DFT results

C1 Ge4 Si5 (space group Cm, no. 8) by PBE (remark: doubtful) -> computed gap between filled and empty levels 0.155 eV
α-zirconium, (0001) facet, 12.8 Å thick film by optB88-vdW -> computed band gap 0.0 eV; vs experimental value: bulk Zr (hexagonal, P63/mmc): band gap = 0 eV (a metal, no gap)
ScGe2SbSe5 (space group P3m1) by vdW-DF-C09 (remark: doubtful: it includes the strain energy of another functional's geometry) -> energy of formation -0.7 eV/atom
Pt1 W1 (space group P4/mmm, no. 123), neutral vacancy on the W sublattice (VW), 32-atom host supercell by PBE -> density of states within about 0.4 eV of the Fermi level 0.760 states/eV per atom
L12 LaSn3 (space group Pm-3m), (111) surface, 8.3 Å film by PBE -> surface energy 0.5 J/m2
O5 Ta1 V1 (space group P21/m, no. 11) by r2SCAN+rVV10 -> volume 13 Å³/atom; vs experimental value: O5 Ta1 V1 (Pnma): volume = 16.19 Å³/atom (diffraction)
cubic Laves phase SrPt2, Y replacing Sr (YSr), 1 in every 8 substituted by rev-vdW-DF2 -> density of states within about 0.4 eV of the Fermi level 0.593 states/eV per atom
Ga1 N6 Sc5 (space group C2/m, no. 12) by PBE -> bulk modulus 197 GPa
K2Ag8Te3Se3 (space group Pmm2), Rb substituting for K (19-fold site), 1 in 4 by WC (remark: doubtful: it includes the strain energy of another functional's geometry) -> substitution energy -0.1 eV
SnO (tin(II) oxide) (space group Pmn21, no. 31), nanosheet, 3-layer-thick film by PBE+D3(BJ) -> ionization energy 5.0 eV; vs experimental value: SnO (P4/nmm): ionisation energy = 4.65 eV (film, p-type, measured in air, photoelectron spectroscopy in air)
B2 cobalt monoaluminide, Zn replacing Al (ZnAl), 12.5% Zn substitution by PBE -> lattice constant a 2.854 Å, mean distance from the doped site to its 8 nearest neighbours 2.484 Å, change in volume per atom 0.171 %
ZnSnO3 (zinc tin trioxide) (space group C2/m, no. 12), (001) facet, 22.9 Å thick film by PBE -> computed smallest direct gap 1.620 eV; vs experimental value: bulk ZnSnO3 (R-3): band gap = 3.7 eV (powder, optical absorption)